Computed values

1. trigonal Hf2S3Te (space group P3m1, trigonal): r2SCAN+rVV10 calculated bandgap 0.0 eV
2. trigonal Li13Sn5 (space group P-3m1, trigonal): LDA formation enthalpy -0.5 eV per atom
3. trigonal In5GaN6 (space group P3m1, trigonal), -1% [11-20] uniaxial strain: HSE06 calculated bandgap 0.8 eV
4. orthorhombic Mo5Ag2 (space group Fmmm, orthorhombic), -1.5% (001) biaxial strain: r²SCAN lattice parameter along the a axis 3.135 angstrom, unit-cell edge length b 4.265 angstrom, c 33.06 angstrom, crystal density 10.45 g/cm3, average nearest-neighbor distance 2.646 angstrom, minimum first-shell coordination distance d_min of Ag 2.646 angstrom
5. WN (space group F-43m): PBE density of electronic states g(E) within roughly 0.2 eV on either side of the Fermi level 0.916 states/eV per atom
6. hcp Nb (space group P63/mmc): PBE atomic volume 19 Å³ per atom [observed: Nb (Im-3m): volume 17.98 Å³/atom (diffraction)]
7. cubic Fe3N4 (space group Fd-3m, cubic), lattice fixed to that of Fe3O4: AM05+U density of electronic states g(E) within roughly 0.4 eV on either side of the Fermi level 0.410 states/eV per atom, spin polarisation of the electronic states near the Fermi level 49.52 %, largest local magnetic moment (spin contribution) 3.746 μ_B
8. orthorhombic Zn3HgSTe3 (space group Pmm2, orthorhombic): Stillinger-Weber (force field) compression modulus 58 GPa
9. Li3Bi (space group P63/mmc): HSE06@PBE calculated min. direct gap 1.523 eV
10. GaN, sheet: PBE ionization potential 5.3 eV
11. hexagonal Sc2GaAlO6 (space group P-6m2, hexagonal): LDA conduction-band effective mass 0.58 m_e
12. SnZnHgTe3 (space group Imm2): PBEsol atomic volume 35 Å³ per atom
13. monoclinic CoNiCuSn (space group P21/m, monoclinic), +1.5% [001] uniaxial strain: MACE-MPA-0 (machine-learned potential) atomic volume 13 Å³ per atom
14. zinc-blende SiGe (space group F-43m, cubic), -0.75% (001) biaxial strain: GFN1-xTB (tight binding) calculated min. direct gap 1.844 eV
15. rhombohedral AgLi6BiO6 (space group R-3m, rhombohedral): PBEsol harmonic average of the effective mass of holes over crystal directions 1.672 m_e
16. tetragonal WMoO6 (space group P4/mmm, tetragonal), at 7.5 gigapascals: vdW-DF2 calculated bandgap 0.0 eV
17. tetragonal WO3 (space group P4/nmm, tetragonal), [001]–[110] shear strain: +1.5%: WC calculated bandgap 0.5 eV [observed: unstrained WO3 (P21/c): band gap 2.8 eV (approximate)]
18. tetragonal Fe2CoNi (space group P4/mmm, tetragonal): EAM (force field) (remark: without LO-TO splitting) highest phonon wavenumber at q = 0 (without LO–TO splitting) 301 cm⁻¹
19. willemite-II Si3N4 (space group I-43d, cubic), +1% [111] uniaxial strain: PET-OMAD-S (machine-learned potential) atomic volume 10 Å³ per atom [observed: unstrained Si3N4 (P63/m): volume 10.39 Å³/atom (200 K, diffraction)]
20. trigonal GaAl5N6 (space group P31m, trigonal): PBE atomic volume 11 Å³ per atom
21. MgAl (space group R-3m): PW91 density of electronic states g(E) within roughly 0.2 eV on either side of the Fermi level 0.418 states/eV per atom, Fermi velocity averaged over the Fermi surface 11.55 10⁵ m/s
22. PdTa2S5Se, sheet, +3% uniaxial strain along a shortest lattice vector, other dimensions held: PBEsol (remark: doubtful) E_vac − E_F 5.5 eV
23. trigonal Ti2MoS2Se4 (space group P3m1, trigonal): LDA density of electronic states g(E) within roughly 0.2 eV on either side of the Fermi level 0.320 states/eV per atom
24. InGaS2, sheet: HSE03 calculated min. direct gap 2.978 eV
25. MnCoPt4Al2 (space group R-3m), at 10 GPa: PBEsol atomic volume 13 Å³ per atom
26. cubic CuV2S4 (space group Fd-3m, cubic), at 6 gigapascals: r²SCAN density of electronic states g(E) within roughly 0.4 eV on either side of the Fermi level 0.554 states/eV per atom, spin polarisation of the electronic states near the Fermi level 84.77 %, largest local magnetic moment (spin contribution) 1.478 μ_B
27. tetragonal NaBaZrBiO6 (space group I-4m2, tetragonal): HSE06@PBE calculated bandgap 2.8 eV
28. monoclinic LiNbO3 (space group P21/c, monoclinic), +3% [010] uniaxial strain: optB88-vdW calculated bandgap 3.3 eV [observed: unstrained LiNbO3 (R3c): optical gap 3.78 eV]
29. ScCuSTe (space group Pmm2), -2% uniaxial strain along [001]: PBEsol (remark: without LO-TO splitting) highest phonon wavenumber at q = 0 (without LO–TO splitting) 395 cm⁻¹
30. orthorhombic Pd5IrGeSi2 (space group Amm2, orthorhombic), +1.5% (010) biaxial strain: r²SCAN atomic volume 15 Å³ per atom
31. β-CsCl: PBEsol crystal density 3.416 g/cm3, average nearest-neighbor distance 3.446 angstrom, lattice parameter along the a axis 6.892 angstrom, ⟨d⟩ from the Cs site to its 6 NNs 3.446 angstrom [observed: density 3.23 g/cm³ (halite type, high-temperature phase), a = 6.94 Å (β, NaCl type)]
32. monoclinic ZrRuGe2Si2 (space group C2, monoclinic): RPBE (remark: doubtful) density of electronic states g(E) within roughly 0.2 eV on either side of the Fermi level 0.226 states/eV per atom